Calculations on Be2HgZnSe4 (Cm) with PBEsol (remark: doubtful) yield a direction-averaged optical dielectric constant of 7.856 and an orientationally averaged refractive index in the long-wavelength limit of 2.803.
Calculations on Cd2Mg2Se5Zn (Imm2, No. 44) with SevenNet-0 (machine-learned potential) yield a formation energy from the elements of -0.89 eV atom⁻¹.
Calculations on Nb4W (I4/m, No. 87) (-0.75% (001) biaxial strain) with r2SCAN (remark: without LO-TO splitting) yield a top zone-centre optical mode of 224 cm-1.
Calculations on AlB4N5 (R3m, No. 160) with PET-OMat-S+D3(BJ) (machine-learned potential) yield a bulk modulus of 318 GPa.
With PBEsol, we obtain for AgF (P63/mmc, No. 194) (+2.4% (0001) biaxial strain) a V/N of 13.9 Å3/atom. Experimentally, unstrained AgF (Fm-3m) has a volume of 14.89 Å³/atom (diffraction).
Calculations on Au2Ni (I4/mmm, No. 139) with HSEsol yield a V/N of 14.6 Å3/atom.
Calculations on AgAsCuO4 (I-4, No. 82) with HISS (remark: doubtful: it relaxed to a cell whose proportions differ from the given one's by over 8%; without LO-TO splitting) yield a top zone-centre optical mode of 884 cm-1.
Calculations on Cu4ZnSn (F-43m) with PBEsol yield a V/N of 13.6 Å3/atom.
With r2SCAN, we obtain for Ag6IrSc (Fm-3m, No. 225) (at the lattice parameters of ScIrRh6) an electron-phonon coupling constant λ of 0.304 and an electron mean free path λ (300 K) of 7.693 nm.
Calculations on AlS3Si (P-31m, No. 162) with r2SCAN+D4 yield a directional harmonic mean hole mass ⟨1/mh*⟩⁻¹ of 1.355 m₀.
Calculations on Ag4Cl3Br (Pm-3m) with DD-r2SCANH yield a calculated bandgap energy of 2.84 eV.
With PBEsol, we obtain for cubic Br6Cs2Hf a V/N of 34.8 Å3/atom.
With HSE12, we obtain for Cd2RhScZn2 (Imm2, No. 44) a calculated bandgap energy of 0.25 eV.
Calculations on MgNiPtZn (F-43m, No. 216) (at the lattice parameters of MgIrPtZn) with r2SCAN (remark: doubtful: the cells may be in different spin or electronic states, so their differences needn't come from the stated change) yield a N(E) within ~0.2 eV of EF of 0.330 states/eV per atom, a mean Fermi speed of 6.953 10⁵ m/s, a Drude plasma energy ħω_p averaged over directions of 6.171 eV and a directionally averaged resistivity–mean free path product of 11.84 10⁻¹⁶ Ω m².
With PBEsol, we obtain for HgCd3S2Se2 (R3m) a Hill shear modulus of 15.87 GPa, a Young's modulus (Voigt–Reuss–Hill average) of 43.51 GPa, a C11 of 82.17 GPa, a C12 of 44.86 GPa, a C13 of 40.26 GPa and a C33 of 88.17 GPa.
Calculations on cinnabar-phase CdTe (-0.5% [1-100] uniaxial strain) with HSE06 (remark: without LO-TO splitting) yield a top zone-centre optical mode of 161 cm-1. Experiment gives unstrained CdTe (F-43m) a highest zone-centre phonon of 141 cm⁻¹ (Raman scattering).
With OFR2, we obtain for PS3Sb2Sc6 (C2/m, No. 12) a V/N of 20.0 Å3/atom.
With PBE0-1/3, we obtain for AsCsGaH (P3m1, No. 156) a V/N of 24.5 Å3/atom.
With r2SCAN, we obtain for Al2O3 (C2/m) a lowest optical phonon frequency at Γ (imaginary shown as negative) of -105.0 cm-1, a direction-averaged optical dielectric constant of 3.040 and an orientationally averaged refractive index in the long-wavelength limit of 1.744. Experimentally, Al2O3 (phase not stated) has an electronic permittivity of 3.1 (square of refractive index). Experimentally, Al2O3 (sapphire, R-3c) has a refractive index of 1.768 (single crystal, at 587.6 nm).
Calculations on Ga2SiTe (I-42d) with PBEsol yield a directional harmonic mean hole mass ⟨1/mh*⟩⁻¹ of 0.130 m₀, a Hill shear modulus of 31.46 GPa, a Young's modulus (Voigt–Reuss–Hill average) of 79.68 GPa, a C11 of 85.38 GPa and a C12 of 42.73 GPa.
Calculations on B19 WIr (Pmma) (-2.25% biaxial strain in the (010) plane) with r2SCAN (remark: without LO-TO splitting) yield a top zone-centre optical mode of 208 cm-1.
With r2SCAN, we obtain for Ga2S4Sb (I4/m, No. 87) (+1.6% (001) biaxial strain) a V/N of 24.6 Å3/atom.
With RPA@r2SCAN, we obtain for Cu2LiS4Sb (I-42m, No. 121) a formation energy from the elements of -0.61 eV atom⁻¹.
With PBEsol, we obtain for Ba2CdB2O6 (C2/m) an ε(0) of 12.9.